MnCu5 (space group P2/m), (001) surface, 6.3 Å film by DFT (PBEsol) => magnetic moment per atom 0.66 μB/atom
Sn2SeS3 (space group P-3m1), neutral Se-on-Sn antisite (next to 4 S and 2 Se), 36-atom cell by optB88-vdW => calculated widest DOS gap near the Fermi level E_F 0.955 eV, calculated occupied-unoccupied gap 0.955 eV
GaPO4(110) slab (space group C2221, #20), 5.0 Å thin film by DFT (PBEsol) => mean nearest-neighbour (NN) spacing 1.596 Å, film thickness measured between the outermost atomic centers 2.458 Å, shortest interatomic contact 1.543 Å
Mg3CdS4 (space group R3m), In substituting for Cd, under -1.5% of biaxial strain in the (111) plane, 1 in 4 by WC => maximum atom-resolved spin moment 0.167 Bohr magnetons
NiPdGeSi (space group P21/m, #11) by DFT (PBE) => DOS within ~0.4 eV of E_F 0.339 states/eV per atom
HfC (space group I4/mmm, #139), P substituting for C, 6.25% P-doped, under +1% (001) epitaxial strain by DFT (PBEsol) => lattice parameter a 3.289 Å, length of lattice vector c 4.649 Å, ⟨d_NN⟩ (dopant site, 6-fold coordination) 2.441 Å, change in average atomic volume 1.207 %
ferroelectric NbLiO3 by PET-OMat-S (machine-learned potential) => atomic volume 11.1 Å³ per atom; vs experiment: volume 10.62 Å³/atom (300 K, diffraction)
Cd3TeSSe (space group Cm) by PBE+D3(BJ) => formation energy per atom -0.51 eV atom⁻¹
α-cristobalite SiO2 (space group P41212) by DFT-LDA => atomic volume 12.6 Å³ per atom; vs experiment: volume 14.11 Å³/atom (10 K, diffraction)
SnS (space group Pnma), (010) surface, 8.0 Å film by WC (remark: doubtful: it includes the strain energy of another functional's geometry) => surface energy γ 0.43 J m-2
Ga3InAl2N6 (space group P31m, #157) by DFT (PBEsol) => atomic volume 11.6 Å³ per atom
AlRe2B2 (space group Cmmm, #65) by r2SCAN meta-GGA => DOS within ~0.2 eV of E_F 0.274 states/eV per atom
In2CuAu(10-10) slab (space group P-3m1, #164), 7.3 Å thin film by AM05 => E_vac − E_F 3.73 eV
BiCdO2Cl (space group P21/m, #11), two-dimensional (2D) nanosheet, 2L by MACE-MPA-0+D3(BJ) (machine-learned potential) => cleaving energy 0.93 J m-2
GaAgSSe (space group Cc, #9) by DFT (PBEsol) => atomic volume 22.7 Å³ per atom
ordered Ta0.5Nb0.5N (space group Imm2, #44) by PET-OMat-S (machine-learned potential) => formation energy per atom -1.12 eV atom⁻¹
ordered W0.5Mo0.5O2 (space group Cm, #8) by r2SCAN+D3(BJ) => bulk modulus K 111 GPa
6R-PbI2 (space group R-3m, #166), two-dimensional (2D) nanosheet, 1L by HSE06 hybrid DFT => electron affinity χ 3.57 eV
β-Sn3N4(0001) slab (space group P63/m, #176), 6.9 Å thin film by HSE06 hybrid DFT => ionization potential (IP) 6.57 eV; vs experiment: Sn3N4 (Fd-3m): ionisation energy 5.9 eV (film)
L12 Ni3Mn (space group Pm-3m, #221) by DFT (PBEsol) (remark: doubtful) => mean carrier speed at the Fermi energy 2.294 10⁵ m/s
CoMnO3 (space group R-3, #148) by DFT-LDA (remark: not the ground state) => calculated E_gap 0.00 eV
ScInO3 (space group R32, #155) by SCAN (remark: doubtful: it includes the strain energy of another functional's geometry) => formation energy per atom -2.86 eV atom⁻¹
TiHf2S6 (space group P-3m1, #164), In substituting for Hf, 12.5% In substitution by HSE06 hybrid DFT (remark: doubtful) => net spin magnetization integrated over the cell 0.500 Bohr magnetons, maximum atom-resolved spin moment 0.052 Bohr magnetons
SnTiO4(100) slab (space group I-4m2, #119), 3.8 Å thin film by DFT (PBE) (remark: doubtful: it includes the strain energy of another functional's geometry) => surface energy γ 0.63 J m-2
wurtzite SiGe (space group P63mc) by r2SCAN meta-GGA => calculated lowest direct bandgap 0.781 eV
RhTe (space group P63/mmc, #194), neutral antisite Rh on the Te sublattice, calculated in a cell of 32 atoms by DFT (PBE) => DOS within ~0.4 eV of E_F 0.698 states/eV per atom
HfSiC2(11-20) slab (space group R3m, #160), 9.9 Å thin film by DFT-LDA => electron affinity χ 3.30 eV
α-SnO (space group P4/nmm, #129), two-dimensional (2D) nanosheet, 4L by PBE+D3(BJ) => ionization potential (IP) 4.20 eV; vs experiment: SnO (P4/nmm): ionisation energy 4.65 eV (film, p-type, measured in air, photoelectron spectroscopy in air)
TaWO4 (space group P-421m, #113), neutral O vacancy defect (next to 2 Ta and 1 W), calculated in a cell of 24 atoms by SCAN => DOS within ~0.4 eV of E_F 0.358 states/eV per atom
ZrPtGe2 (space group Pmn21) by DFT (PBEsol) => atomic volume 17.4 Å³ per atom
ordered Ge0.5Si0.5O2 (space group C2221, #20) by DFT (PBE) => atomic volume 15.3 Å³ per atom
Ni3CoGeSi3 (space group Pm, #6) by DFT (PBEsol) => DOS within ~0.4 eV of E_F 0.308 states/eV per atom